HfZrMoTiO8 (P222), uniaxial strain ε = +1.6% along [010] by vdW-DF-cx -> total magnetic moment per atom 0.17 μ_B/atom
In4NPAs2 (P3m1), at 2 GPa by DFT-PBEsol -> computed E_g 0.00 eV
In2GaAl2BAs6 (P1), 60% unlike-species pairs, P1 ordering by DFT-PBEsol -> average volume per atom 22.7 Å³ per atom
LiTiSn2O6 (I4/m) by SevenNet-0 (machine-learned potential) -> average volume per atom 11.8 Å³ per atom
Sr2PtNi3 (R-3m) by DFT-PBEsol -> second-order elastic constant C33 168.4 GPa, second-order elastic constant C44 41.84 GPa, polycrystalline Poisson's ratio ν (Hill average) 0.319, longitudinal wave speed c_L in a polycrystal 4.190 km/s, v_t (polycrystal) 2.161 km/s, θ_D from elastic constants 280.4 K
Cd2GeSiN4 (I-42m), (001) biaxial strain, ε = +1.5% by DFT-r2SCAN -> directionally averaged hole effective mass (harmonic mean) 1.542 m_e, ΔE vs. the undeformed cell 4.435 meV/atom, mean in-plane stress σ_∥ (positive = tensile) 3.911 GPa
NbS2 (I41/a) by MACE-MPA-0 (machine-learned potential) (remark: doubtful: it relaxed to a cell whose proportions differ from the given one's by over 8%; without LO-TO splitting) -> highest optical phonon frequency at Γ 362 cm^-1; vs expt.: NbS2 (3-layer polytype, R3m): highest zone-centre phonon 450 cm⁻¹ (Raman spectroscopy)
Pd2AuTl (P42/mmc), under 4 GPa by DFT-r2SCAN -> average volume per atom 17.0 Å³ per atom